{"compound": "Ba3InS4Cl", "space_group": "I4/mcm", "method": "vdW-DF3-opt2", "volume [Å³/atom]": 27.6, "experiment": "volume = 27.93 Å³/atom (296 K, diffraction)"}
{"compound": "Ge", "method": "r²SCANh", "volume [Å³/atom]": 22.6, "experiment": "volume = 22.63 Å³/atom (diffraction)"}